1. BiSbO4 (bismuth antimonate) (P2_1/c), -4.5% equibiaxial strain in (001), other strain components zero: DFT (PBEsol) hole mass (harmonic mean over directions) 1.359 m_e, energy relative to the unstrained cell 38.80 meV/atom, mean in-plane stress, positive in tension -9.259 GPa
2. Hf3ZrC3P (Pmmm): MACE-MPA-0 (machine-learned potential) lowest optical phonon at the zone centre (negative if imaginary) 72.60 cm⁻¹
3. BiHfBaNaO6 (F-43m), -2.25% [110] uniaxial strain, lateral dimensions fixed: CHGNet 0.3.0 (machine-learned potential) energy relative to the unstrained cell 3.413 meV/atom, uniaxial stress, positive in tension -4.601 GPa
4. PtCoRu2Si8 (R-3m): DFT (PBE) density 6.341 g/cm³, mean distance to the nearest neighbour 2.391 Å, lattice constant a 3.900 Å, lattice constant c 40.59 Å, mean distance from the Pt site to its 8 nearest neighbours 2.519 Å
5. InAlN2 (P3m1): DFT-LDA volume 12.7 Å³ per atom
6. Zn2CoCs2O4 (C2/c): r2SCAN meta-GGA net magnetic moment 0.00 μB per atom
7. CoCl2 (cobalt(II) chloride) (C2/m): rVV10 volume 20.8 Å³ per atom [experimental value: CoCl2 (R-3m): volume = 21.09 Å³/atom (diffraction)]
8. PdCoPtMn (P4mm): DFT (PBEsol) (remark: not the ground state) volume 13.5 Å³ per atom
9. Ba2FeNbO6 (BFN) (P4/mmm): DFT (PBEsol) lattice constant a 3.993 Å, lattice constant c 8.261 Å, density 6.548 g/cm³, mean distance to the nearest neighbour 2.138 Å, shortest distance from O to its first shell of neighbours 1.962 Å, longest distance from O to its first shell of neighbours 2.169 Å
10. AlIn2P2As (I-4m2): PET-OMAD-S (machine-learned potential) lowest optical phonon at the zone centre (negative if imaginary) 53.27 cm⁻¹
11. ordered MnSe0.5Te0.5, nanosheet: RPBE (remark: doubtful) work function 4.45 eV
12. Ge2Ga2Te5 (P-3m1), on the lattice of Ge2Sb2Te5: rVV10 lowest optical phonon at the zone centre (negative if imaginary) -82.62 cm⁻¹
13. A15 PtCr3 (Pm-3n), starting from the Pm-3n structure: rVV10 theoretical band gap 0.00 eV
14. ordered Sc0.5Al0.5N (Pna2_1): MACE-MPA-0+D3(BJ) (machine-learned potential) energy relative to the R-3m structure 76.75 meV/atom
15. MnPd (P4/mmm), at the lattice parameters of NiMn: DFT (PBE) (remark: without LO-TO splitting) highest zone-center phonon frequency 296 cm⁻¹
16. wurtzite mercuric telluride, at the lattice parameters of CdTe: DFT (PBEsol) bulk modulus 44 GPa [experimental value: unstrained HgTe (zincblende, F-43m): bulk modulus = 43 GPa]
17. PtSeTe (P3m1), -1.2% strain applied along the [11-20] axis: DFT (PBEsol) volume 21.8 Å³ per atom
18. Sn3Ag2Au3Pd4 (P-3m1), biaxial ε∥ = -1.2%, (11-20) plane: r2SCAN meta-GGA volume 17.5 Å³ per atom
19. ZrTi3Si4 (Cmc21), -1.5% biaxial strain in the (100) plane: DFT (PBE) volume 15.4 Å³ per atom
20. tetragonal BTO, +2.4% strain applied along the [110] axis: GW (G₀W₀@PBE) theoretical band gap 3.18 eV [experimental value: unstrained BaTiO3 (tetragonal, P4mm): band gap = 3.26 eV (298 K)]
21. Cu2La (P6/mmm): DFT (PBEsol) density 7.437 g/cm³, mean distance to the nearest neighbour 2.681 Å, lattice constant a 4.282 Å, lattice constant c 3.740 Å, mean distance from the Cu site to its 3 nearest neighbours 2.472 Å [experimental value: a = 4.346, c = 3.807 Å (AlB2 type, X-ray powder diffraction)]
22. Cd2Hg2ZnSe5 (Imm2): DFT-LDA volume 26.7 Å³ per atom
23. HfZr2Pb3O9 (Amm2): SevenNet-l3i5 (machine-learned potential) lowest optical phonon at the zone centre (negative if imaginary) -64.39 cm⁻¹
24. Zn5Pt5Li2 (Cmm2), biaxial ε∥ = -0.5%, (001) plane: PET-MAD-S 1.6 (machine-learned potential) volume 16.6 Å³ per atom
25. PbCsCl2Br (P4/mmm), -3% [100] uniaxial strain, lateral dimensions fixed: SCAN hole mass (harmonic mean over directions) 0.161 m_e
26. Al3P2As (C222), biaxial ε∥ = +1.6%, (001) plane: HSE06@PBE theoretical smallest direct gap 2.013 eV
27. GaAlAs2 (Cm), +0.8% uniaxial strain along [100]: HSE06@PBE theoretical band gap 1.83 eV
28. VPtGeSi (Pm), biaxial ε∥ = -3%, (001) plane: PET-OMat-S (machine-learned potential) energy relative to the unstrained cell 18.37 meV/atom, mean in-plane stress, positive in tension -6.606 GPa
29. NiPtCo2 (P4/mmm): SevenNet-l3i5 (machine-learned potential) lowest optical phonon at the zone centre (negative if imaginary) 61.53 cm⁻¹
30. MoHfC2 (P4/mmm): PW91 density of states within about 0.2 eV of the Fermi level 0.398 states/eV per atom, mean Fermi velocity 6.631 10⁵ m/s
31. TiSiN2O (Cc), at 4 GPa: DFT (PBEsol) volume 13.4 Å³ per atom
32. CuO (P42/mmc): PBE+U theoretical band gap 0.00 eV